Calculated properties

At the PBEsol level, a neutral O vacancy in LiH$_3$N$_3$C$_3$O$_3$Cl (R3m, #160) (vs. pure elements, 28 atoms/cell) shows a formation energy E$_f$ of 4.40 eV.
According to HISS, the (001) face of Mo$_6$Nb$_5$Ti (Immm, #71) (slab thickness = 6.8 Å) has a mean density of states in a window of roughly ±0.2 eV centred on E$_F$ of 0.875 states/eV per atom.
At the LDA level, a neutral Te vacancy (next to 3 Zr) in a sheet of VZr$_2$Te$_6$ (27 atoms/cell) (remark: doubtful) shows a total spin magnetic moment of the cell of 4.209 Bohr magnetons.
At the DD-RSH-CAM level, Na$_2$Te$_3$Mo$_3$O$_{16}$ (C2, #5) shows a computed largest energy gap near the Fermi level of 4.874 eV and a computed electronic gap between occupied and empty levels of 4.874 eV. When it is measured, the band gap is 2.95 eV.
According to PBEsol, the (100) surface of In3Al2AsSb4 (C2) (14.9 Å film) has an electron affinity (EA) of 4.14 eV.
At the HSE06 level, a Ge-on-P substitution (site 1 of 7) in AlGa$_7$P$_7$As (Cm, #8) (1 in every 14 substituted) (remark: doubtful) shows a total spin magnetic moment of the cell of 0.000 Bohr magnetons and a largest atomic spin magnetic moment of 0.000 Bohr magnetons.
At the HSE06+D3(BJ) level, NiPd$_3$Se$_8$ (C2/m, #12) shows a mean density of states in a window of roughly ±0.4 eV centred on E$_F$ of 0.285 states/eV per atom.
According to r2SCAN+rVV10, a Ta-on-Mo substitution in MoSrO$_4$ (P2$_1$/c, #14) (1 in every 4 substituted) has a ΔE$_{sub}$ of 0.31 eV.
According to HISS, the (0001) face of Pd$_3$Te$_2$ (R32, #155) (slab thickness = 10.6 Å) (remark: doubtful: it includes the strain energy of another functional's geometry) has an E$_{surf}$ of 1.16 J m⁻².
According to TASK, a 2D slab of CrLiBr$_4$ (P2/m, #10) (3L) has an electron affinity (EA) of 5.85 eV.
At the r2SCAN level, Ga substituting for Ge in GeO2 (Pnma) (1 in 8) shows a total spin magnetic moment of the cell of 0.999 Bohr magnetons and a largest atomic spin magnetic moment of 0.253 Bohr magnetons.
According to HISS, the (11$\bar{2}$0) face of SrHOCl (P6$_3$mc, #186) (slab thickness = 6.2 Å) has a computed direct gap E$_g$,dir of 6.287 eV.
According to r2SCAN, a film with its surfaces parallel to the (001) planes of Bi$_2$SnBa (slab thickness of about 9 Å, indexed in the ordered cell, Bi atoms nearest the surface replaced with Sb) has a work function Φ of 4.25 eV.
At the HSE06 level, ScIrAu2 (P4/mmm) shows a mean density of states in a window of roughly ±0.4 eV centred on E$_F$ of 0.136 states/eV per atom.
According to r2SCAN, a Sn-on-vanadium substitution (site 2 of 2) in V$_3$Zr$_3$C (Fd$\bar{3}$m, #227) (1 in every 12 substituted) has a lattice parameter a of 12.28 angstrom, a mean dopant–neighbour distance over the 6 closest atoms of 2.761 angstrom and a volume change per atom of 1.588 %.
At the PBEsol level, Ti2W2CN (I-4m2) shows a volume per atom of 12.3 Å³/atom.